Computed values

When Fe3Co2Al3 in R3m (at 6 GPa) is calculated with PBEsol, the change in volume is -2.758 %. When YbScRh2Te2 in P-4m2 (+1% biaxial strain in the (001) plane) is calculated with PBEsol, the volume is 21.2 Å³/atom. We ran HSE06 on thortveitite-type Mn₂As₂O₇ (FM) and found that its theoretical band gap is 2.62 eV. We ran PBEsol on RhCo₄Ga₅ in P4/mmm and found that its elastic constant C13 is 166.2 GPa, its elastic constant C33 is 280.6 GPa, its elastic constant C44 is 114.1 GPa, its largest spin moment on one atom is 0.195 μB and its Poisson's ratio (Hill average) is 0.337. We ran r2SCAN on CdSc₂SiO₆ in R3 and found that its density is 5.026 g/cm³, its mean distance to the nearest neighbour is 1.899 Å, its lattice constant a is 5.342 Å and its lattice constant c is 26.18 Å. When C₁₆F₈I₂ in P2₁/c (at p = 8 GPa) is calculated with PET-MAD-S 1.6+D3(BJ) (machine-learned potential), the volume is 11.6 Å³/atom. In the lab, C16F8I2 (P21/c) at ambient pressure shows a volume of 15.33 Å³/atom (123 K, diffraction). When MgHg₃Se₃Te in Amm2 is calculated with HSE06, the theoretical smallest direct gap is 0.429 eV and the hole mass (harmonic mean over directions) is 0.111 m_e. We ran r2SCAN on In2PAs in Pm (+0.8% biaxial strain in the (001) plane) and found that its lattice constant a is 7.414 Å, its lattice constant b is 4.283 Å, its lattice constant c is 10.35 Å, its density is 5.088 g/cm³, its mean distance to the nearest neighbour is 2.586 Å and its shortest distance from P to its first shell of neighbours is 2.564 Å. When Mo₂Ta₂S₅Te₃ in P3m1 is calculated with HISS, the largest spin moment on one atom is 0.509 μB. We ran HSE06 on CoPt₃Pd₄ in C2/m (in the CoPt₃Ni₄ lattice) and found that its net magnetic moment is 0.59 μB/atom. We ran r2SCAN on Y₃PdZn₂ in P4/mmm (+1.2% [001] uniaxial strain) and found that its density of states within about 0.2 eV of the Fermi level is 0.640 states/eV per atom, its energy relative to the unstrained cell is 0.692 meV/atom and its uniaxial stress, positive in tension is 0.928 GPa. We ran MACE-MPA-0 (machine-learned potential) on Ca₄NiSe₅ in R3̄m and found that its elastic constant C44 is 31.63 GPa, its Poisson's ratio (Hill average) is 0.314, its longitudinal speed of sound in a polycrystal is 4.332 km/s, its transverse speed of sound in a polycrystal is 2.255 km/s and its elastic Debye temperature is 259.8 K. We ran r2SCAN on YAgSe2 in C2/m (+3% biaxial strain in the (100) plane) (remark: doubtful) and found that its mean electron effective mass is 0.37 m_e. We ran HSE06 on K2NaGeOF5 in I4mm (+2.25% biaxial strain in the (110) plane, other dimensions held) and found that its mean distance to the nearest neighbour is 2.092 Å, its shortest distance from K to its first shell of neighbours is 2.938 Å and its longest distance from K to its first shell of neighbours is 3.071 Å. We ran LDA on 15R-SiC (-0.8% [11̄00] uniaxial strain) and found that its hole mass (harmonic mean over directions) is 0.762 m_e. Measurements on unstrained SiC (alpha, wurtzite, P63mc) find a hole mass of 1 m_e (300 K). We ran rSCAN on Cu₅SnPb in P4/mmm and found that its density of states within about 0.2 eV of the Fermi level is 0.300 states/eV per atom. When Nb10V in C2/m is calculated with r2SCAN, the density is 8.400 g/cm³, the mean distance to the nearest neighbour is 2.794 Å, the lattice constant a is 13.48 Å, the lattice constant b is 4.648 Å, the lattice constant c is 7.122 Å and the β of the conventional cell is 119.8 °. We ran PBEsol on fct CoPt (+1% [001] uniaxial strain) and found that its net magnetic moment is 1.09 μB/atom. When unstrained CoPt (P4/mmm) is measured, the net moment is 1.2 μB/atom. We ran SevenNet-l3i5 (machine-learned potential) on NiAu₆In₂ in C2/m and found that its shear modulus (Hill average) is 4.05 GPa, its Young's modulus (Hill average) is 11.99 GPa, its Poisson's ratio (Hill average) is 0.482, its longitudinal speed of sound in a polycrystal is 2.784 km/s, its transverse speed of sound in a polycrystal is 0.521 km/s and its elastic Debye temperature is 67.44 K. When ordered Sn₀.₂Si₀.₈ in I4̄m2 is calculated with HSE06, the theoretical smallest direct gap is 0.786 eV. When Ta₆FeBi₂ in P6̄2m is calculated with PBEsol, the density is 15.63 g/cm³, the mean distance to the nearest neighbour is 2.673 Å, the lattice constant a is 7.470 Å, the lattice constant c is 3.429 Å and the mean distance from the Bi site to its 9 nearest neighbours is 2.913 Å. When TiNbCo₂Cu in P4₂/mnm is calculated with HISS (remark: doubtful: it includes the strain energy of another functional's geometry), the energy relative to the Pmc21 order is 5.046 meV/atom. When MoPt₂ in Immm is calculated with HSE06, the theoretical band gap is 0.00 eV. When YBO2Se in Cmc21 (+2.4% uniaxial strain along [010], other dimensions held) is calculated with r2SCAN (remark: doubtful), the hole mass (harmonic mean over directions) is 0.733 m_e.